DFT results

When B2 caesium chloride (+1.5% biaxial strain in the (001) plane) is calculated with PBEsol, the mean electronic relative permittivity is 2.929, the long-wavelength refractive index (mean over directions) is 1.711 and the birefringence (extraordinary less ordinary index) is -0.004. Experimentally, unstrained CsCl (Pm-3m) has an electronic permittivity of 2.63 (290 K). Experimentally, unstrained CsCl (cubic, Pm-3m) has a refractive index of 1.606 (single crystal, at 10000 nm, 298 K).
When dicalcium nitride hydride [P3̄m1, #164] (-1% uniaxial strain along [0001]) is calculated with PBE, the mean electronic relative permittivity is 5.501.
When WMoS₂Se₂ [P6̄m2, #187] (+2% uniaxial strain along [1-100], other dimensions held) is calculated with PBE+D3(BJ) (remark: doubtful), the mean electronic relative permittivity is 13.06.
We ran r2SCAN+D3(BJ)-ATM on C [R-3] and found that its mean electronic relative permittivity is 7.101, its long-wavelength refractive index (mean over directions) is 2.665 and its birefringence (extraordinary less ordinary index) is -0.055. Experimentally, C (diamond, Fd-3m) has an electronic permittivity of 5.67 (square of refractive index, labelled sodium D line) and a refractive index of 2.417 (white light). Experimentally, C (graphite, P63/mmc) has a size of the birefringence of 0.5 (single crystal).
We ran PBEsol on ordered Hf₀.₅Zr₀.₅O₂ [Cmmm, #65] (-3% biaxial strain in the (001) plane) and found that its mean electronic relative permittivity is 4.994 and its long-wavelength refractive index (mean over directions) is 2.235.
We ran PBE+D3(BJ) on α-cristobalite silicon(IV) oxide [P4₁2₁2, #92] and found that its mean electronic relative permittivity is 2.245. As measured, it has an electronic permittivity of 2.2 (along c).
We ran r2SCAN on trigermanium tetranitride [I4̄3d, #220] and found that its mean electronic relative permittivity is 5.347, its long-wavelength refractive index (mean over directions) is 2.312 and its birefringence (extraordinary less ordinary index) is 0.000. In experiments on Ge3N4 (Fd-3m), the refractive index is 2.4 (Brillouin scattering combined with laser ultrasonics).
When boron nitride [F4̄3m, #216] is calculated with LDA, the mean electronic relative permittivity is 4.581. In experiments on BN (F-43m), the electronic permittivity is 4.5.
We ran PBE on potassium aluminium tetrafluoride [I4̄m2, #119] and found that its mean electronic relative permittivity is 1.820.
When Rb₂Mg₂SbBi [P4mm, #99] (on the lattice of K2Mg2SbBi) is calculated with PBE (remark: doubtful), the mean electronic relative permittivity is 8.750.
We ran r2SCAN+D3(BJ)-ATM on zinc-blende CdS [F-43m] (-0.75% biaxial strain in the (111) plane) and found that its mean electronic relative permittivity is 5.480 and its long-wavelength refractive index (mean over directions) is 2.341. Experiment gives unstrained CdS (hawleyite, F-43m) a refractive index of 2.5 (at 589 nm). Experiment gives unstrained CdS (zincblende, F-43m) an electronic permittivity of 5.27.
We ran PBEsol on half-Heusler HfNiSi (remark: doubtful) and found that its mean electronic relative permittivity is 19.63 and its long-wavelength refractive index (mean over directions) is 4.430.
When Mg₂CdZnO₄ [P3m1, #156] is calculated with PBEsol (remark: doubtful), the mean electronic relative permittivity is 4.335.
When MgCd2Te3 [P3m1] is calculated with PBE (remark: doubtful), the mean electronic relative permittivity is 7.600 and the long-wavelength refractive index (mean over directions) is 2.757.
When rock-salt CsBr [Fm-3m] is calculated with PBEsol, the mean electronic relative permittivity is 2.650. Experimentally, CsBr (Pm-3m) has an electronic permittivity of 2.78 (square of refractive index).
We ran PBE on zincblende aluminium arsenide [F4̄3m, #216] and found that its mean electronic relative permittivity is 9.593. Measurements on AlAs (F-43m) find an electronic permittivity of 8.16.
When ordered Sn₀.₅Ge₀.₅O₂ [Cmmm, #65] (+2% biaxial strain in the (001) plane, other dimensions held) is calculated with PBEsol (remark: doubtful), the mean electronic relative permittivity is 4.960.
We ran PBE on ordered Hg₀.₅Mg₀.₅S [P3m1, #156] (-1% uniaxial strain along [0001]) (remark: doubtful) and found that its mean electronic relative permittivity is 6.619 and its long-wavelength refractive index (mean over directions) is 2.573.
When ordered In₀.₅Sc₀.₅N [P3m1, #156] is calculated with LDA (remark: doubtful), the mean electronic relative permittivity is 7.257.
When B3 aluminum monophosphide is calculated with LDA, the mean electronic relative permittivity is 8.323, the long-wavelength refractive index (mean over directions) is 2.885 and the birefringence (extraordinary less ordinary index) is 0.000. In the lab, it shows an electronic permittivity of 7.56 and a refractive index of 3 (zincblende, 298 K).
We ran LDA on rhombohedral barium metatitanate (+3% biaxial strain in the (0001) plane, other dimensions held) and found that its mean electronic relative permittivity is 5.220, its long-wavelength refractive index (mean over directions) is 2.285 and its birefringence (extraordinary less ordinary index) is -0.207. In experiments on unstrained BaTiO3 (P4mm), the size of the birefringence is 0.064 (single crystal, at 600 nm). In experiments on unstrained BaTiO3 (perovskite, P4mm), the refractive index is 2.4. In experiments on unstrained BaTiO3 (tetragonal perovskite, P4mm), the electronic permittivity is 5.3 (single crystal, ellipsometry).
We ran r2SCAN on Cs₂Rb₂Cl₃Br [P4mm, #99] (+0.8% biaxial strain in the (100) plane) and found that its mean electronic relative permittivity is 2.586.
We ran PBE on Cu₂AlGaS₄ [I4̄, #82] (-2% biaxial strain in the (001) plane) (remark: doubtful) and found that its mean electronic relative permittivity is 7.624 and its long-wavelength refractive index (mean over directions) is 2.761.
We ran PBEsol on GaP [R-3m] (+1% biaxial strain in the (11-20) plane) (remark: doubtful) and found that its mean electronic relative permittivity is 12.83 and its long-wavelength refractive index (mean over directions) is 3.582. In the lab, unstrained GaP (F-43m) shows an electronic permittivity of 9.075 (single crystal) and a refractive index of 3.2 (optical region).